AuNbZr2 (P4/mmm); LDA (remark: without LO-TO splitting); highest zone-center phonon: 211 cm-1
ZrNH (F-43m); HSE06 (remark: without LO-TO splitting); highest zone-center phonon: 1174 cm-1
GaKTe2 (I4/mcm); HSE06 (remark: without LO-TO splitting); highest zone-center phonon: 230 cm-1
Au3AsTe4 (I-42m), +2.25% biaxial strain in the (001) plane, other dimensions held; PET-OMAD-S (machine-learned potential) (remark: without LO-TO splitting); highest zone-center phonon: 160 cm-1
Zn2YSi (Amm2); PET-OMat-S (machine-learned potential) (remark: without LO-TO splitting); highest zone-center phonon: 343 cm-1
Bi2Sr2O7 (Imma), under uniaxial strain of -1.6% in the [001] direction; PBEsol (remark: without LO-TO splitting); highest zone-center phonon: 657 cm-1
Al2PAs (P3m1); r²SCAN (remark: without LO-TO splitting); highest zone-center phonon: 418 cm-1
MnCr2Ta (F-43m), biaxially strained by +1.2% in the (111) plane; HSE06 (remark: without LO-TO splitting); highest zone-center phonon: 309 cm-1
L12 SnNi3; PBEsol (remark: without LO-TO splitting); highest zone-center phonon: 262 cm-1
IrSc2 (I4/mmm); PBEsol (remark: without LO-TO splitting); highest zone-center phonon: 271 cm-1
double perovskite caesium silver antimony bromide; PBEsol (remark: without LO-TO splitting); highest zone-center phonon: 172 cm-1
Pb6CdSTe6 (R3m), -0.75% biaxial strain in the (0001) plane; PBEsol (remark: without LO-TO splitting); highest zone-center phonon: 188 cm-1
SrCaN4 (C2), +2% uniaxial strain along [010], other dimensions held; MACE-MPA-0 (machine-learned potential) (remark: without LO-TO splitting); highest zone-center phonon: 1466 cm-1
NiPt3Hf4Ge4 (R3m); r²SCAN (remark: without LO-TO splitting); highest zone-center phonon: 259 cm-1
zinc molybdenum oxide (I41/a), at 8 GPa; r²SCAN (remark: without LO-TO splitting); highest zone-center phonon: 877 cm-1 [experiment: ZnMoO4 (P2/c) at ambient pressure: highest zone-centre phonon = 878 cm⁻¹ (powder, FT-Raman)]
In3Al3Co4Mn2 (I4/mmm); MACE-MPA-0 (machine-learned potential) (remark: without LO-TO splitting); highest zone-center phonon: 280 cm-1